TiIrPt2 (P4/mmm), Ag substituting for Pt, 1 in 16; PET-OMat-S (machine-learned potential); substitution energy 1.56 eV
CaCoGa4 (P21/m), iridium atom occupying a cobalt lattice site, 1 out of 4; GAM; density of states within about 0.4 eV of the Fermi level 0.500 states/eV per atom
BrNdS(010) (P21/c), 7.0-Å-thick slab; PBEsol; electron affinity 3.38 eV
NbPt2, thin film exposing the (110) face, ca. 10 Å thick, outermost niobium exchanged for titanium; HSE06; work function 4.59 eV
Pt8Cu3AgGa4 (Immm); r²SCAN; mean distance from Ag to its 12 nearest neighbours 2.780 Å
ordered Hf0.75Zr0.25C(110) (P4/mmm), 4.6-Å-thick slab; HSE06; calculated band gap 0.00 eV
BiCa2Na3O6 (Fddd); r²SCAN; volume 13.4 Å³ per atom [expt.: volume 13.41 Å³/atom (294 K, diffraction)]
Zr6RhSn (Pm-3); PBEsol; density of states within about 0.4 eV of the Fermi level 1.104 states/eV per atom
AgPtScZn(110) (F-43m), 9.0-Å-thick slab; HSE06 (remark: doubtful); density of states within about 0.2 eV of the Fermi level 0.349 states/eV per atom
InScSe3Zn (P21/m); HSE06; mean electron effective mass 0.63 electron masses
RuTaTi4 (C2/m); r2SCAN+SOC; formation energy -0.27 eV per atom
Zr6MnSn2 (P-62m), neutral Zr vacancy (13-fold site), 27-atom cell; r²SCAN; density of states within about 0.4 eV of the Fermi level 0.970 states/eV per atom